Calculated properties

Crystal & Space group & System & Method & Result & expt. \\
\hline
orthorhombic La$_{3}$Si$_{4}$ & Immm & - & anisotropic Eliashberg theory in PBEsol & superconducting critical temperature T$_{c}$ (anisotropic Migdal–Eliashberg) 3.3 K & - \\
hexagonal LuOs$_{3}$B$_{2}$ & P6/mmm & - & r2SCAN meta-GGA & heat of formation -0.37 eV per atom & - \\
SrThN2 & R-3m & temperature: 300 & Boltzmann equation in PET-MAD, on a structure that the potential relaxed and DFT didn't & κ$_{C}$/(κ$_{P}$ + κ$_{C}$) at 300 K (phonon BTE, ML potential) 3 %; relative contribution of four-phonon processes to the scattering of heat-carrying modes at 300 K, from the Boltzmann transport equation with a machine-learned potential 12 %; phonon MFP at 50% of cumulative κ$_{L}$ at 300 K from the Boltzmann transport equation with an MLIP 25.2 nm & - \\
orthorhombic DyOsB$_{2}$ & Pnma & - & r²SCAN, Reuss's bound at 300 K & bulk modulus (Reuss bound) at 300 K calculated with r²SCAN 210.7 GPa & - \\
ScNi4H4 & I4/m & - & r2SCAN meta-GGA & heat of formation -0.24 eV per atom & - \\
cubic MgAuGe & F$\bar{4}$3m & - & DFT (PBE) & ρ 7.91 g cm⁻³; signed distance to the hull of all other phases (positive above) 51 meV atom⁻¹; E$_{coh}$ 3.11 eV per atom; N(E$_{F}$) 0.35 per eV per atom & - \\
hexagonal antiperovskite NaBa$_{3}$N & - & - & r²SCAN+rVV10, from the optical spectrum & ħω_p (Drude) 2.71 eV & - \\
trigonal Li$_{2}$Rh & P$\bar{3}$m1 & - & DFT (PBE) & volume per atom 13.8 Å³/atom & - \\
monoclinic Ag$_{2}$Cr$_{2}$O$_{7}$ & C2/m & - & r²SCAN+rVV10 & ρ 4.65 g cm⁻³; signed distance to the hull of all other phases (positive above) 7 meV atom⁻¹; E$_{coh}$ 4.47 eV per atom & Ag2Cr2O7 (P-1): density 4.77 g/cm³ (triclinic) \\
CrSeI & Pmmn & - & r²SCAN+rVV10 & largest principal effective mass of holes 3.14 m₀; separation ΔE between the top valence band and the next lower band at the hole band edge 0.09 eV; minimum energy separation to the next conduction band for states near the CBM 0.00 eV; smallest energy separation to the next band among states near the valence band maximum 0.00 eV & - \\
defect chalcopyrite HgGa2S4 & I-4 & - & evGW0 & calculated energy gap 3.14 eV & band gap 2.84 eV \\
orthorhombic KSr$_{2}$TaO$_{5}$ & Immm & - & the Bethe-Salpeter equation (on r²SCAN's bands) & total oscillator strength f$_{tot}$ of the first bright exciton 0.35 per nm³; exciton singlet–triplet splitting 69.3 meV; f$_{osc}$ (first bright exciton, optimal polarization) 1.1 per nm³; BSE-calculated electron–hole binding energy of the lowest-lying spin-singlet exciton 1.195 eV; energy offset ΔE of the lowest optically bright exciton from the lowest singlet state 455 meV; splitting between the lowest singlet and the first non-dark singlet 455 meV & - \\
tetragonal Cd$_{5}$Te$_{4}$Cl$_{2}$ & P$\bar{4}$m2 & - & r²SCAN+rVV10 & largest principal effective mass of holes 21.9 m₀; separation ΔE between the top valence band and the next lower band at the hole band edge 0.00 eV; minimum energy separation to the next conduction band for states near the CBM 1.35 eV; smallest energy separation to the next band among states near the valence band maximum 0.00 eV; magnitude of the exchange splitting of the conduction band edge 0.00 eV; abs(E$_{v}$↑ − E$_{v}$↓) 0.00 eV & - \\
orthorhombic CaTi$_{2}$N$_{3}$ & Pmmn & - & r2SCAN meta-GGA & total magnetic moment per atom 0.00 Bohr magnetons per atom & - \\
monoclinic Sr$_{4}$NiAu & P2$_{1}$/c & - & r²SCAN, for the best-conducting or the mean polarisation & energy of the lowest-lying plasmon mode for the most conducting or the mean polarization 4.69 eV & - \\
hexagonal B$_{2}$O$_{3}$ & P6$_{1}$ & - & r2SCAN meta-GGA & heat of formation -2.46 eV per atom & B2O3 (phase not stated): formation enthalpy -1273 kJ/mol (298 K) \\